In3AlAs3Sb (Pmm2), at 2 GPa by DFT (PBEsol) → volume 27.2 Å³ per atom
tetragonal ordered Cd0.25Hg0.75Te (I-42m, tetragonal), 2 GPa by CHGNet 0.3.0 (machine-learned potential) → volume 34.9 Å³ per atom
orthorhombic Cl3Li2Tl (Immm, orthorhombic) by optB86b-vdW → volume 22.2 Å³ per atom
cubic In4LaY (F-43m, cubic) by PET-MAD-S 1.6 (machine-learned potential) → volume 26.4 Å³ per atom
tetragonal AuCuPt2 (P4/mmm, tetragonal) by DFT (PBEsol) → volume 14.6 Å³ per atom
chalcopyrite AgInSe2 by HISS → volume 27.9 Å³ per atom; vs experiment: volume = 27.27 Å³/atom (diffraction)
KSrCO3F (P-6m2) by DFT-LDA → volume 14.9 Å³ per atom; vs experiment: volume = 16.07 Å³/atom (293 K, diffraction)
tetragonal C2NbSi (I41/amd, tetragonal) by PET-OMat-S (machine-learned potential) → volume 10.3 Å³ per atom
tetragonal NbPt3VZn (I4/mmm, tetragonal) by DFT (PBEsol) → volume 14.6 Å³ per atom
LaAuSe2 (C2/m) by optB86b-vdW → volume 29.2 Å³ per atom
monoclinic P2Sc3Se2 (C2/m, monoclinic) by r²SCAN+D3(BJ) → volume 21.6 Å³ per atom
monoclinic Al2Ti5 (C2/m, monoclinic), 6 GPa by EAM (force field) → volume 16.8 Å³ per atom
rhombohedral BaCuGaPd (R3m, rhombohedral), +1.5% equibiaxial strain in (0001) by r2SCAN meta-GGA → volume 23.9 Å³ per atom
monoclinic BeSTeZn (Cm, monoclinic) by DFT (PBEsol) → volume 20.3 Å³ per atom
MgCd3Hg2Te6 (P3m1) by PET-OMAD-S (machine-learned potential) → volume 34.2 Å³ per atom
tetragonal Ag2CdSe4Si (I-42m, tetragonal), [001] axis strained uniaxially by +1% by r2SCAN meta-GGA → volume 25.8 Å³ per atom
tetragonal Cu2GePSr (I4mm, tetragonal) by optB88-vdW → volume 18.3 Å³ per atom
hexagonal AgTe2Ti6 (P-62m, hexagonal) by AM05 → volume 17.8 Å³ per atom
MgHg4S4Se (R3m), +0.8% biaxial strain in the (0001) plane by HSE06 hybrid DFT → volume 26.2 Å³ per atom
trigonal CdF6ScTl (P312, trigonal) by r²SCAN+SOC → volume 18.3 Å³ per atom
hexagonal CHfSbZr (P63mc, hexagonal) by HSE06 hybrid DFT → volume 17.5 Å³ per atom
tetragonal CuPd3Sn2 (P4/mmm, tetragonal) by r2SCAN meta-GGA → volume 16.5 Å³ per atom
monoclinic ordered Pb2ZnS1.5Se1.5 (C2/m, monoclinic) by HSE06 hybrid DFT → volume 26.7 Å³ per atom
monoclinic AlBrI2 (Cm, monoclinic) by rVV10 → volume 37.4 Å³ per atom
rhombohedral GeSc2Te4 (R3m, rhombohedral) by rVV10 → volume 30.5 Å³ per atom
tetragonal MoTaW6 (P4/mmm, tetragonal) by mBEEF → volume 15.6 Å³ per atom
tetragonal CdF4Rb2 (I4/mmm, tetragonal) by vdW-DF2 → volume 20.8 Å³ per atom
tetragonal ordered CdS0.25Se0.25Te0.5 (I-42m, tetragonal) by PET-MAD-S 1.6 (machine-learned potential) → volume 31.0 Å³ per atom
TaSi (Pnma), -1% uniaxial strain along [001] by OFR2 → volume 15.0 Å³ per atom
rhombohedral In6O12W (R-3, rhombohedral), +3% equibiaxial strain in (0001) by r2SCAN meta-GGA → volume 12.8 Å³ per atom; vs experiment: unstrained In6O12W (R-3): volume = 12.19 Å³/atom (diffraction)
monoclinic Sc2Te3 (C2/c, monoclinic) by HISS+SOC → volume 30.1 Å³ per atom; vs experiment: Sc2Te3 (Fddd): volume = 29.41 Å³/atom (298 K, diffraction)
monoclinic CsNaO2Zn (C2/c, monoclinic) by r²SCAN-L → volume 16.6 Å³ per atom